C4H9AsO4S (Pc) was studied in SevenNet-l3i5+D3(BJ) (machine-learned potential) (remark: doubtful: it relaxed to a cell whose proportions differ from the given one's by over 8%), where its volume equals 10.9 Å³/atom.
HfZrRu2N4 (P3m1, trigonal) was studied in DFT-LDA (remark: doubtful: it includes the strain energy of another functional's geometry), where its energy of formation equals -0.99 eV/atom.
Ti4CuAl (P4/mmm, tetragonal) was studied in r²SCAN-L, where its density of states within about 0.2 eV of the Fermi level equals 0.872 states/eV per atom.
Within non-SCC DFTB (tight binding), coesite (silicon dioxide) is found to have a volume of 11.0 Å³/atom. Measurements on it find a volume of 11.38 Å³/atom (diffraction).